AgCoP<sub>2</sub>Se<sub>6</sub> (P-31c, #163), start: r²SCAN by GW (G0W0 from r2SCAN) -> theoretical band gap 1.0 eV
Rb2In3Br9 (P-3m1) by r2SCAN+rVV10 -> volume 32 Å³ per atom
Sr<sub>2</sub>CrCl<sub>6</sub> (P-1, #2) by r2SCAN+rVV10 -> density 3.26 g/cm³, cohesive energy 4.11 eV/atom
BaHfTe<sub>2</sub>Se (Pnma, #62) by r2SCAN+rVV10 -> theoretical least direct gap 0.62 eV
Rb<sub>2</sub>CuTaS<sub>4</sub> (Fddd, #70) by r2SCAN+rVV10 -> volume 27 Å³ per atom [expt.: volume = 28.19 Å³/atom (diffraction)]
RbOH·H<sub>2</sub>O (Cmc2<sub>1</sub>, #36) by hybrid DFT (HSE06) -> theoretical least direct gap 6.34 eV
K<sub>2</sub>VBr<sub>4</sub> (Pbam, #55) by DFT (PBE) -> theoretical least direct gap 1.26 eV
Na<sub>2</sub>MgCl<sub>4</sub> (Pbam, #55) by diffusion Monte Carlo on cohesion (with LDA's fixed nodes, against r2SCAN) -> correction by diffusion Monte Carlo to the cohesive energy 0.04 eV per atom
N2O4 (P21/c) by r2SCAN+rVV10 -> density 2.09 g/cm³, energy above competing phases -63 meV/atom, cohesive energy 3.73 eV/atom [expt.: N2O4 (solid, Im-3): density = 1.979 g/cm³ (78 K)]
MnNp<sub>2</sub>O<sub>6</sub> (Immm, #71) by r2SCAN+U -> density 9.40 g/cm³, energy above competing phases 91 meV/atom
Lu4Ag4O9 (Cm) by DFT (r2SCAN) -> net moment 0.0 μB per atom
MnP2O5F2 (C2) by PBEsol+U+V (U and V by linear response) -> largest moment of an atom by PBEsol+U+V 4.10 μB